Computed values

## Al2Y (space group I4/mmm)
OFR2 results
formation energy per atom: -0.27 eV/atom
experimental value: Al2Y (Fd-3m): formation enthalpy = -160 kJ/mol (give or take 0.026, at 298 K, by high-temperature Calvet calorimetry)

## CaBeZn2O4 (space group I-42m)
PBEsol results
second-order elastic constant C13: 119.0 GPa
second-order elastic constant C33: 87.77 GPa
second-order elastic constant C44: 79.78 GPa
Poisson's ratio (Voigt–Reuss–Hill average): 0.334
longitudinal sound velocity v_l (polycrystalline): 5.810 km/s
shear sound speed (polycrystalline): 2.899 km/s

## half-Heusler TiIrAs
PBEsol results
remark: doubtful
average electron effective mass: 0.25 m_0

## ordered Mg₀.₇₅Cd₀.₂₅Ge₂ (space group R3̄m)
r2SCAN results
density of states within about 0.4 eV of the Fermi energy: 0.205 states/eV per atom

## zinc-blende boron arsenide, at 12 GPa
AM05 results
volume: 12.6 Å³ per atom
experimental value: BAs (F-43m) at ambient pressure: volume = 13.63 Å³/atom (diffraction)

## delafossite YCuO₂ (space group R3̄m), +0.8% biaxial strain in the (0001) plane
WC results
calculated direct gap E_g,dir: 2.723 eV

## CaPdP (space group P6₃/mmc)
rev-vdW-DF2 results
formation energy per atom: -1.04 eV/atom

## Fr₂CsCuF₆ (space group Fm3̄m), on the lattice of Fr2CsAgF6
LDA results
highest spin moment of any atom: 1.049 μB

## Ta₂AuAl (space group P4/mmm)
HSE06 results
volume: 16.8 Å³ per atom

## Mg₅SeS₂Te₂ (space group Imm2)
r2SCAN results
formation energy per atom: -1.35 eV/atom

## Mg₂SnGeN₄ (space group Pmn2₁)
SCAN+rVV10 results
formation energy per atom: -0.67 eV/atom

## Al₂O₃ (aluminium oxide) (space group Pnma)
rigid-ion Morse (force field) results
remark: doubtful: it relaxed to a cell whose proportions differ from the given one's by over 8%
volume: 9.2 Å³ per atom
experimental value: Al2O3 (R-3c): volume = 8.47 Å³/atom (diffraction)

## Ti3Zn2Ga (space group P4/mmm), +0.75% biaxial strain in the (001) plane
HSE06 results
density of states within about 0.2 eV of the Fermi energy: 0.691 states/eV per atom
total energy per atom referenced to zero strain: 0.902 meV atom⁻¹
average in-plane normal stress (+ tensile, − compressive): 0.985 GPa

## RhGaS (space group Pmn2₁)
HSE06 results
remark: without LO-TO splitting
ω_max(Γ): 422 cm⁻¹

## Sc₂Ta₃TiFe₆ (space group I4mm)
r2SCAN results
density ρ: 9.872 g cm⁻³
average nearest-neighbour interatomic distance: 2.599 Å
cell length a: 4.298 Å
cell length c: 18.50 Å
mean interatomic distance between titanium and its 8 nearest neighbouring atoms: 2.595 Å
mean interatomic distance between tantalum and its 8 nearest neighbouring atoms: 2.599 Å

## ordered Ge₀.₂Si₀.₈ (space group I4̄m2)
PBEsol results
lowest zone-center optical phonon frequency (negative if imaginary): 81.89 cm⁻¹

## GaBP₂ (space group P3m1), +3% biaxial strain in the (0001) plane
r2SCAN results
total energy per atom referenced to zero strain: 22.09 meV atom⁻¹
average in-plane normal stress (+ tensile, − compressive): 7.064 GPa

## Ru₂CuPtO₈ (space group Immm), -1.5% biaxial strain in the (100) plane
PET-OMat-S (machine-learned potential) results
lowest zone-center optical phonon frequency (negative if imaginary): 98.50 cm⁻¹

## Sc₂TaAsO₈ (space group Cmmm)
HISS results
calculated direct gap E_g,dir: 3.944 eV
orientationally averaged effective hole mass (harmonic average): 1.895 m_0
isotropic shear modulus μ (Hill approximation): 118.1 GPa
isotropic Young's modulus in the Voigt–Reuss–Hill (VRH) scheme: 301.4 GPa
Poisson's ratio (Voigt–Reuss–Hill average): 0.276
longitudinal sound velocity v_l (polycrystalline): 8.004 km/s

## Lu3InN (space group Pm-3m), on the lattice of Sc3InN
PBEsol results
density of states within about 0.2 eV of the Fermi energy: 0.296 states/eV per atom
ħω_p (directional average): 3.752 eV
ρ × λ (directional average): 19.35 10⁻¹⁶ Ω m²

## YGaO3 (space group R-3c)
WC results
volume: 11.1 Å³ per atom

## ordered AlP₀.₇₅Sb₀.₂₅ (space group Amm2)
r2SCAN results
longest P bond length in the first coordination shell: 2.451 Å

## BaSr₂CdTe₄ (space group P2/m)
PBEsol results
remark: without LO-TO splitting
ω_max(Γ): 150 cm⁻¹

## ordered PbSe₀.₂₅Te₀.₇₅ (space group R3̄m)
TASK results
calculated direct gap E_g,dir: 1.635 eV